Simulation summary

At the DFT (r2SCAN) level, MnAuZn2 [I4/mmm] shows a cell volume per atom of 14.9 Å³ per atom.
According to r²SCAN+rVV10, MgInBr3 [Pnma] has a cell volume per atom of 28.1 Å³ per atom. When it is measured, the volume is 28.69 Å³/atom (diffraction).
At the r²SCAN+rVV10 level, Cs3TbTm2Se6 [C2/m] shows a cell volume per atom of 31.3 Å³ per atom.
According to DFT (r2SCAN), silver(I) telluride [Pmmn] has a cell volume per atom of 24.4 Å³ per atom. Measurements on Ag2Te (P21/c) find a volume of 22.61 Å³/atom (diffraction).
At the r²SCAN+rVV10 level, NaSrSb [P-62m] shows a cell volume per atom of 31.5 Å³ per atom.
According to r²SCAN+rVV10, C20H12N2O2 [P-1] has a cell volume per atom of 9.2 Å³ per atom. In the lab, it shows a volume of 9.65 Å³/atom (diffraction).
At the DFT (r2SCAN) level, La6Si2C [P2_1/c] shows a cell volume per atom of 30.2 Å³ per atom.
According to DFT (r2SCAN), Cs2Sn2Ge2O7 [P-3m1] has a cell volume per atom of 19.5 Å³ per atom.
At the r²SCAN+rVV10 level, Ag3Cr(NH3)6(CN)6·2H2O [P-1] shows a cell volume per atom of 10.1 Å³ per atom.
At the DFT (r2SCAN) level, RbCu3Sc2S5 [Cmcm] shows a cell volume per atom of 18.7 Å³ per atom.
At the r²SCAN+rVV10 level, Rb2TlNbS4 [I-4] shows a cell volume per atom of 33.2 Å³ per atom.
According to DFT (r2SCAN), Ba2SnSbO6 [Fm-3m] has a cell volume per atom of 14.7 Å³ per atom.